Computed values

At the AM05 level, infinite-layer SrCuO2 in P4/mmm shows a resistivity times mean free path, ρλ (along c) of 2129 10⁻¹⁶ Ω m². At the TM level, Li4HF3 in Pm-3m, No. 221 (applied [110]–[001] shear of +1.5%) shows an energy relative to the unstrained cell of 0.320 meV/atom and a shear stress of 0.923 GPa. According to DFT (r2SCAN), NaBaAgSnS4 in I-4 has a formation energy of -1.2 eV/atom. At the PET-OMat-S (machine-learned potential) level, Nb2MgB6 in P6/mmm, No. 191 shows an elastic constant C44 of 196.0 GPa, a Poisson's ratio (Hill average) of 0.162, a longitudinal speed of sound in a polycrystal of 9.294 km/s, a transverse speed of sound in a polycrystal of 5.904 km/s and an elastic Debye temperature of 918.9 K. At the DFT-PBEsol level, Bi6Mg4O13 in Amm2, No. 38 shows a mean electron effective mass of 0.56 m_e. According to DFT-PBEsol, Ga3BP3Bi in Amm2, No. 38 (remark: doubtful: the gap is so narrow that the bands may be inverted) has a hole mass (harmonic mean over directions) of 0.136 m_e. At the HSE06+D3(BJ) level, SnZrSe4 in P2/m, No. 10 (remark: without LO-TO splitting) shows a highest zone-center phonon frequency of 268 cm-1. At the Tersoff (force field) level, Si7C in P-4m2, No. 115 (biaxially strained by -2.4% in the (110) plane) shows an energy relative to the unstrained cell of 11.38 meV/atom and a mean in-plane stress, positive in tension of -4.480 GPa. According to rVV10, AlCuSe2 in Pm, No. 6 (0.5 GPa) has a calculated band gap of 0.7 eV. Measurements on AlCuSe2 (I-42d) at ambient pressure find a band gap of 2.7 eV. According to MACE-MPA-0+D3(BJ) (machine-learned potential), AgCu3Cl4 in I-42m, No. 121 (biaxially strained by +1.6% in the (001) plane, cell otherwise fixed) (remark: without LO-TO splitting) has a highest zone-center phonon frequency of 222 cm-1. According to DFT-PBEsol, wurtzite InP in P6_3mc, No. 186 (-0.75% [1-100] uniaxial strain) has a lowest optical phonon at the zone centre (negative if imaginary) of 51.03 cm⁻¹, a mean lattice thermal conductivity at 300 K of 57.19 W/(m K), a lattice thermal conductivity across the c axis at 300 K of 57.36 W/(m K), a lattice thermal conductivity along the c axis at 300 K of 56.84 W/(m K) and a mean lattice thermal conductivity at 300 K with a single isotope of each element of 57.66 W/(m K). Experimentally, unstrained InP (F-43m) has a thermal conductivity of 68 W/(m K) (300 K, handbook value). Experimentally, unstrained InP (phase not stated) has a thermal conductivity of 0.68 W/(cm K) (substrate, typical value). Experimentally, unstrained InP (zincblende, F-43m) has a thermal conductivity of 70 W/(m K) (298 K). At the DFT-PBEsol level, AlRhTa in Imma, No. 74 shows a bulk modulus of 219 GPa. According to HISS, CuPdAsSe in P4/nmm, No. 129 has a density of states within about 0.2 eV of the Fermi level of 0.224 states/eV per atom. At the DFT-PBEsol level, Zn2Cd3MgS6 in P3m1, No. 156 shows a mean electron effective mass of 0.16 m_e. According to DFT (r2SCAN), IrCsS2 in R-3m, No. 166 has a formation energy of -0.8 eV/atom. At the DFT (r2SCAN) level, SnMo2C in P-6m2, No. 187 (cell parameters taken from Mo2GaC) shows a mean distance to the nearest neighbour of 2.304 Å and a mean distance from the Sn site to its 12 nearest neighbours of 2.847 Å.